Formula	Symmetry	Case	Method	Remark	Result	lab value
MnTe	Fm-3m	+1% biaxial strain in the (111) plane	DFT-PBE	not the ground state	magnetic moment 2.14 Bohr magnetons per atom	-
TaNbP2	P-6	-	PET-MAD-S 1.6 (machine-learned potential)	-	frequency of the lowest Γ-point optical mode (negative values denote imaginary frequencies) -51.62 cm-1	-
As1 Cd1 Pd5	P4/mmm	[001] axis strained uniaxially by -1.5%	MACE-MPA-0 (machine-learned potential)	-	cell volume per atom 16.5 Å³ per atom	-
rutile-type CoF<sub>2</sub>	-	-	DFT-PBEsol	-	D<sub>calc</sub> 4.696 g/cc; average nearest-neighbor distance 1.993 angstrom; length of lattice vector a 4.652 angstrom; unit-cell parameter c 3.167 angstrom; Co-site bond length averaged over the 6 nearest neighbours 2.029 angstrom	density 4.46 g/cm³ (tetragonal), a = 4.7, c = 3.19 Å (rutile)
As1 Ga2 P4 Sb3	R3m	-	DFT-PBE	-	E<sub>f</sub> 0.06 eV atom⁻¹	-
Al2 N1 P1	P-6m2	-	DFT (LDA)	-	hole effective mass (harmonic mean over directions) 1.172 m_0	-
Al5 Ga1 Sb6	Pm	-	DFT-PBEsol	-	calculated E<sub>g</sub> (direct) 0.812 eV	-
Ag2Cu3Al3	C2/m	-	WC	-	mean density of states in a window of roughly ±0.2 eV centred on E<sub>F</sub> 0.226 states/eV per atom	-
Br2 Cd1 Cl2 Zn1	Cm	biaxially strained by +2% in the (100) plane	PBE+D3(BJ)	-	electron band mass 0.31 m_0	-
C1 Si1 Ta1 V1	R3m	under 5 GPa	DFT-PBEsol	-	mean density of states in a window of roughly ±0.2 eV centred on E<sub>F</sub> 0.894 states/eV per atom; avg. Fermi velocity v<sub>F</sub> 3.496 10⁵ m/s	-
bct Si	I4/mmm	-	GFN1-xTB (tight binding)	-	cell volume per atom 23.1 Å³ per atom	Si (Fd-3m): volume 20.02 Å³/atom (diffraction)
Al6 Cu3 Pt1	Pm	[001] axis strained uniaxially by -2%	DFT-PBEsol	-	distance from Pt to its farthest first-shell neighbor 2.898 angstrom; strain averaged over the two transverse directions 0.582 %	-
Ge1 O8 Si3	P2/m	-	DFT-PBEsol	-	calculated E<sub>g</sub> (direct) 3.485 eV	-
Mn1 Ni6 Pt5	P4/mmm	biaxially strained by -2% in the (001) plane	PET-OMat-S (machine-learned potential)	-	strain energy E<sub>s</sub> 8.408 meV atom⁻¹; mean in-plane stress (negative in compression) -5.357 GPa	-
Al2 Ga3 In1 N6	P3m1	-	PET-MAD-S 1.6 (machine-learned potential)	-	E<sub>f</sub> -0.85 eV atom⁻¹	-
B3 P1 Sb2	I-4m2	-	DFT-PBEsol	-	E<sub>f</sub> 0.21 eV atom⁻¹	-
C1 Ge2 Mn2 Y1	P4/mmm	-	MACE-MPA-0 (machine-learned potential)	-	Hill shear modulus 72.90 GPa; VRH Young's modulus 187.1 GPa; elastic stiffness coefficient c<sub>11</sub> 270.3 GPa; elastic stiffness coefficient c<sub>12</sub> 97.89 GPa; elastic stiffness coefficient c<sub>13</sub> 86.04 GPa; elastic stiffness coefficient c<sub>33</sub> 220.6 GPa	-
O4 Ti1 Zr1	Pmn2<sub>1</sub>	biaxially strained by +1.6% in the (010) plane	rigid-ion Morse (force field)	-	cell volume per atom 19.6 Å³ per atom	-
Mo3 S5 Te1	-	two-dimensional crystal	HSE06@PBE	-	calculated E<sub>gap</sub> 1.22 eV	-
Cd1 S2 Sn1	P4mm	-	optB88-vdW	-	cell volume per atom 25.0 Å³ per atom	-
Cr2HfCN2	I4/mmm	-	AM05	not the ground state	mean density of states in a window of roughly ±0.2 eV centred on E<sub>F</sub> 0.683 states/eV per atom; DOS spin polarization near E<sub>F</sub> 60.07 %; maximum site-projected spin moment 2.277 Bohr magnetons	-
dolomite-type CaB<sub>2</sub>SnO<sub>6</sub>	-	under 16 GPa	AM05	-	hole effective mass (harmonic mean over directions) 2.529 m_0	-
FePtPdNi	Pmmm	-	MS2	-	magnetic moment 1.25 Bohr magnetons per atom	-
As3 Ga4 P1	P3m1	-	TASK	-	electron band mass 0.16 m_0	GaP0.25As0.75 (alloy, F-43m): electron mass 0.15 m_e (5.7e+18 carriers per cm³, 300 K, n-type, reflectivity and Faraday rotation)
w-AlN	-	[0001] axis strained uniaxially by -1%	DFT-PBEsol	without LO-TO splitting	highest optical phonon frequency at Γ 712 cm-1	AlN (F-43m): highest zone-centre phonon 646 cm⁻¹ (film, infrared spectroscopic ellipsometry)
Al1 Lu1 O3	Cm	-	PBE+D3(BJ)	doubtful: it includes the strain energy of another functional's geometry	E<sub>f</sub> -3.31 eV atom⁻¹	-
orthorhombic Sb<sub>2</sub>Se<sub>3</sub>	-	-2.25% biaxial (100) strain at constant perpendicular cell length	HSE06@PBE	-	calculated E<sub>g</sub> (direct) 1.313 eV	unstrained Sb2Se3 (orthorhombic, Pnma): smallest direct gap 1.17 eV (298 K)
As1 B3 Ga3 N5	P3m1	-	DFT (LDA)	-	mean density of states in a window of roughly ±0.4 eV centred on E<sub>F</sub> 0.117 states/eV per atom	-
C1 Ge3	C2/m	biaxially strained by -1% in the (010) plane	DFT (r2SCAN)	-	length of lattice vector a 7.246 angstrom; unit cell dimension b 7.374 angstrom; unit-cell parameter c 6.077 angstrom; D<sub>calc</sub> 5.766 g/cc; average nearest-neighbor distance 1.926 angstrom; d<sub>min</sub>(Ge–first shell) 2.023 angstrom	-
Sr2ZrPbO6	P4/mmm	-	DFT (r2SCAN)	-	calculated E<sub>gap</sub> 0.94 eV	-
Co3 Ni3 Ti1 W1	Pmm2	-	PET-OMat-S (machine-learned potential)	without LO-TO splitting	highest optical phonon frequency at Γ 269 cm-1	-
β-SiC	-	-	PBE+D3(BJ)	-	cell volume per atom 10.3 Å³ per atom	volume 10.35 Å³/atom (diffraction)